| Compound | Space group | Theory | Result | observed |
|---|---|---|---|---|
| orthorhombic AuCu₂Sc₆ | Immm | r2SCAN meta-GGA | volume 20.1 A^3/atom | - |
| tetragonal AuPd₅Si | P4/mmm | r2SCAN meta-GGA | Pd 4d PDOS at EF (states/eV/Pd atom) 0.25; Au 5d PDOS at EF (states/eV/Au atom) 0.19; Si 3p PDOS at EF (states/eV/Si atom) 0.27 | - |
| triclinic C₄H₆AgN₃O₃S | P1̄ | r²SCAN+SOC | valence-band spin splitting 0.00 meV; spin-splitting parameter α of the valence band 0.00 eV Å; SOC-induced conduction-band spin splitting 0.00 meV; conduction-band spin-splitting constant α 0.00 eV Å | - |
| triclinic C₁₂H₁₃F₃N₂O₅ | P1 | r²SCAN+rVV10 | modulus of rigidity (G) 6.6 GPa; Young's modulus 17.6 GPa; Poisson ratio 0.33; volumetric mass density 1.70 g/cc; bulk modulus (K) 15.4 GPa; universal elastic anisotropy index 11 | - |
| tetragonal Sn₄Pd₃La₂Ge | P4̄m2 | HSE06 hybrid DFT | calculated band gap 0.00 eV | - |
| orthorhombic Ga₂MgBa | Pnma | r2SCAN meta-GGA | NN Ga–Ga separation 2.53 Å; dNN(Mg–Ga) 2.84 Å; dNN(Ba–Ga) 3.50 Å | - |
| triclinic Sn₂CaO₅ | P1̄ | r2SCAN meta-GGA | modulus of rigidity (G) 56.2 GPa; Young's modulus 150 GPa; Poisson ratio 0.33; volumetric mass density 5.66 g/cc; bulk modulus (K) 146 GPa; universal elastic anisotropy index 0.76 | - |
| KCrP2S7 | C2 | r2SCAN meta-GGA | volume 24.0 A^3/atom | volume 23.16 Å³/atom (diffraction) |
| tetragonal Al₄Sr₁₁BaO₁₆F₄ | P422 | HSE06 hybrid DFT | calculated band gap 5.97 eV | - |
| V2Co3B2 | Cmmm | r2SCAN meta-GGA | mean Bader atomic volume of vanadium 8.5 Å3; mean Bader atomic volume of cobalt 11.7 Å3; mean Bader atomic volume of boron 8.2 Å3 | - |
| Ag2CuGeTe4 | I-4 | r²SCAN+rVV10 | B0 53 GPa | - |
| NiAlAm3S7 | P63 | r2SCAN meta-GGA | volume 21.4 A^3/atom | - |
| tetragonal Zn₂Pt₉Cr | P4/mmm | r2SCAN meta-GGA | magnitude of the Cr spin magnetic moment with spin-orbit coupling 2.96 μB | - |
| Tl4Pu3TiS8 | R-3m | r²SCAN+rVV10 | effective valence band density of states (300 K) 6.6e+20 cm^-3; splitting between the top valence band and the next same-spin band 0.00 eV; energy separation between the spin-up and spin-down valence-band maxima 0.97 eV | - |
| hexagonal GaNaSiO₄ | P6₃ | r2SCAN meta-GGA | electron mass m* in the basal (ab) plane 0.46 m₀; c-axis electron effective mass 0.48 m₀ | - |
| brucite Mg(OH)2 | P-3m1 | r²SCAN+rVV10 | E above hull 0.0 meV/atom; cohesive energy Ec 4.35 eV per atom; volumetric mass density 2.47 g/cc | cohesive energy 2005.9 kJ/mol, or 4.1579 eV per atom (enthalpy of atomisation at 298 K), density 2.4 g/cm³ (brucite, synthetic) |